Simulation summary

Sm₂(O₂)₃ [No. 167]; DFT-HSE06 (remark: 4f levels left out); computed bandgap: 5.59 eV
K₂LaBiSe₄ [No. 10]; DFT-HSE06; computed bandgap: 2.43 eV
Ba₃Hf₂GeO₉ [No. 166]; r²SCANh; computed bandgap: 5.04 eV
NaLaMgSb₂ [No. 11]; DFT-r2SCAN; computed bandgap: 1.08 eV
ordered Zr₀.₅Ti₀.₅O₂ [No. 30]; DFT-HSE06; computed bandgap: 4.81 eV; vs observed: Zr0.5Ti0.5O2 (alloy, Pbcn): band gap = 3.65 eV (diffuse reflectance at room temperature)
ScNbPt2Sn2 [I-42d]; DFT-r2SCAN; computed bandgap: 1.14 eV
cubic CsPbBr₃; HSEsol; computed bandgap: 2.02 eV
SrYb₂(PO₄)₂ [No. 166]; DFT-HSE06; computed bandgap: 3.43 eV
Ba₅AuBi₂ [No. 140]; DFT-PBE; computed bandgap: 0.00 eV
Rb4BiSnI3 [R3m]; DFT-HSE06; computed bandgap: 0.43 eV
TlMnF₄ [No. 15]; DFT-HSE06; computed bandgap: 3.51 eV
Rb2LiAlF6 [R-3m]; DFT-HSE06; computed bandgap: 9.81 eV
TlAuTe [No. 198]; DFT-HSE06; computed bandgap: 1.09 eV
KTaCl₆ [No. 15]; r²SCAN+rVV10; computed bandgap: 3.02 eV
LaBS3 [P21]; r²SCANh; computed bandgap: 3.01 eV; vs observed: LaBS3 (Pna21): band gap = 3.18 eV
Rb₂AuRhI₆ [No. 14]; DFT-HSE06; computed bandgap: 0.46 eV